{"formula": "Au1 In1 Sb2", "sg": "P3m1, trigonal", "xc": "revPBE", "volume [Å³ per atom]": 34.5}
{"formula": "Co1 Ge2 Ni2 Pt1 Si2", "sg": "Pm, monoclinic", "xc": "DFT-PBEsol", "volume [Å³ per atom]": 13.1}
{"formula": "Ga1 Li2 Pt1", "sg": "F-43m, cubic", "xc": "PET-OMAD-S (machine-learned potential)", "volume [Å³ per atom]": 13.4, "observed": "volume 13.97 Å³/atom (diffraction)"}
{"formula": "Mg1 S4 Se1 Zn4", "sg": "R3m, rhombohedral", "case": "+3% uniaxial strain along [0001]", "xc": "MACE-MPA-0 (machine-learned potential)", "volume [Å³ per atom]": 21.9}
{"formula": "Ba2ZrSnS6", "sg": "P4/mmm", "xc": "DFT-PBEsol", "volume [Å³ per atom]": 24.9}
{"formula": "Cu3AsS4", "sg": "Pmn21", "case": "+0.75% biaxial strain in the (001) plane", "xc": "PET-MAD-S 1.6 (machine-learned potential)", "volume [Å³ per atom]": 18.3, "observed": "unstrained Cu3AsS4 (Pmn21): volume 18.27 Å³/atom (diffraction)"}
{"formula": "HgZnSe2", "sg": "P3m1", "xc": "DFT-PBEsol", "volume [Å³ per atom]": 25.6}
{"formula": "Cd3BiNAs2", "sg": "P-6m2", "case": "at 6 GPa", "xc": "DFT-PBE", "volume [Å³ per atom]": 25.1}